1. LaCu3O4 (Pm-3n): r2SCAN+U imaginary dielectric function ε2 (interband only) at 3 eV 3.2, imaginary dielectric function ε2 (interband only) at 5 eV 4.7
2. NiRuF6 (R-3): r2SCAN+U shifted to the HSE06 gap no(589 nm) 1.76, index of refraction along c at a wavelength of 589 nm 1.79
3. SrVHO2 (P4/mmm): DFT (r2SCAN) magnitude of e²qQ/h at the V site 4.34 MHz, maximum vanadium nuclear quadrupole resonance (NQR) frequency 0.931 MHz, principal EFG component Vzz at the O site 2.70 ×10²¹ V/m², ηQ(O) 0.15, magnitude of e²qQ/h at the O site 1.67 MHz, maximum oxygen nuclear quadrupole resonance (NQR) frequency 0.500 MHz
4. thallium gallium telluride (I4/mcm): r2SCAN+rVV10 hole effective mass mh* in the (001) plane 0.33 mₑ, hole effective mass along [001] 3.6 mₑ [experiment: hole mass = 0.73 m_e (Hall effect analysis)]
5. CoF3 (I4/mcm): hybrid DFT (HSE06) calculated band-gap energy 4.16 eV
6. BaVSbO6 (P-31c): DFT (r2SCAN) electron DOS mass mde 1.8 mₑ, effective density of states in the conduction band at 300 K 6.1e+19 cm^-3, spacing of the two lowest CBs 0.00 eV, effective mass of holes 4.8 mₑ, hole density-of-states effective mass 5.9 mₑ, 300 K effective density of valence-band states NV 3.6e+20 cm^-3
7. Ti12SnBi3 (Pmmm): DFT (r2SCAN) 3d orbital population per Ti atom (occupied states) 3.0, mean energy of the filled titanium 3d states measured from the Fermi level -1.27 eV, 5s orbital population per Sn atom (occupied states) 1.3, mean energy of the filled tin 5s states measured from the Fermi level -8.39 eV, 5p orbital population per Sn atom (occupied states) 3.4, mean energy of the filled tin 5p states measured from the Fermi level -3.05 eV
8. BaRu2Sn2B (P4/mmm): DFT (r2SCAN) dip position in the reflection spectrum 540 nm, reflectivity at the dip 39 %
9. TlCuHg2F8 (P-1): r2SCAN+U magnitude of the Cu spin magnetic moment with spin-orbit coupling 0.78 Bohr magnetons
10. TiCoNi (P-3m1): DFT (r2SCAN) DOS at EF 0.62 per eV per atom
11. Sc3Ru3Ge2B (P-62m): DFT (r2SCAN) unscreened Drude ħω_p 3.22 eV, minimum unscreened plasma energy over polarizations 2.20 eV, αs (opaque sample) 47 %, light transmittance τv of a 10 nm layer 25 %, mean ε2 over 800–2500 nm (interband only, no Drude term) 17
12. La2Ni4AgGe3 (P-4m2): DFT (r2SCAN) 5d orbital population per La atom (occupied states) 2.3, mean energy of the filled lanthanum 5d states measured from the Fermi level -2.69 eV, 4f orbital population per La atom (occupied states) 0.2, mean energy of the filled lanthanum 4f states measured from the Fermi level -1.82 eV, 3d orbital population per Ni atom (occupied states) 8.9, mean energy of the filled nickel 3d states measured from the Fermi level -1.77 eV